Calculated properties

CdPbBi2 (P-4m2), at 2 GPa | SCAN | DOS within ~0.2 eV of E_F 0.260 states/eV per atom | average Fermi velocity 5.246 10⁵ m/s
SnSb2S2Te2, ultrathin sheet, in-plane strain: -0.5%, biaxial | revPBE (remark: doubtful) | EA 4.1 eV
TiZrMg2S6 (R3) | PET-OMAD-S (machine-learned potential) | E_form -1.4 eV/atom
ZrHfPb2O6 (P4mm), +0.8% equibiaxial strain in (110) | r²SCAN | strain energy 1.345 meV per atom | mean biaxial stress (tension positive) 2.103 GPa
Sn2PbBaO6 (P4/mmm) | GGA-PBEsol | m_e* 0.22 m0
Bi2NbTa (Imm2) | PET-MAD-S 1.6 (machine-learned potential) | G_VRH 64.62 GPa | Hill-averaged Young's modulus 164.8 GPa | Poisson's ratio from the Hill-averaged bulk and shear moduli 0.275 | longitudinal wave speed c_L in a polycrystal 4.078 km s⁻¹ | v_t (polycrystal) 2.272 km s⁻¹ | θ_D^el 265.1 K
MgCdSSe (P3m1) | vdW-DF-cx | volume 26 A^3/atom
In2PAs (P-4m2) | HSE | calculated E_g 1.0 eV
cubic perovskite TaSrO3 | r²SCAN | E_form -3.1 eV/atom
HfTi3O8 (C222), +3% biaxial strain in the (100) plane | GGA-PBEsol | calculated E_g 2.3 eV
In5Co2Zr4 (P2/m), -1.5% equibiaxial strain in (001) | PET-OMAD-S (machine-learned potential) | volume 19 A^3/atom
SiGe3O8 (Immm), +1.5% biaxial strain in the (001) plane | GGA-PBEsol | volume 9 A^3/atom
KYS2 (R-3m), +1% uniaxial strain along [11-20] | GGA-PBEsol | volume 25 A^3/atom; vs experiment: unstrained KYS2 (R-3m): volume = 25.54 Å³/atom (293 K, diffraction)
LiBaBi (P-6m2) | GGA-PBE | volume 34 A^3/atom
huntite-type Sc3LaB4O12 | HSE | calculated E_g 6.4 eV
CSnO4 (P21) | GGA-PBE | average distance from the C site to its 4 nearest neighbors 1.402 Å
C14 Laves phase NbFe2 (P63/mmc) | PW91 | DOS within ~0.4 eV of E_F 1.390 states/eV per atom | spin polarization near the Fermi level -5.24 % | largest atomic spin magnetic moment 1.342 μB
GeSi2 (Cm) | GFN1-xTB (tight binding) | volume 23 A^3/atom
AlCd3 (I4/mmm), P = 8 GPa | GGA-PBEsol | calculated E_g 0.0 eV
AuCNS (P6_3mc) | GGA-PBEsol | lowest optical phonon frequency at Γ (imaginary shown as negative) -66.22 cm-1
TiIn2CoO6 (P-6m2) | LDA | volume 11 A^3/atom
RuFeCr2N (P4/mmm), P = 4.5 GPa | LDA (VWN) | DOS within ~0.2 eV of E_F 1.167 states/eV per atom
SnSi4Ge5 (I-4), ε = +1% along [001], all other strain components zero | optB86b-vdW | calculated E_g 0.5 eV
indium oxide fluoride (Fddd), sheared by +6.75% between the [100] and [010] axes | GGA-PBEsol | lowest optical phonon frequency at Γ (imaginary shown as negative) -47.75 cm-1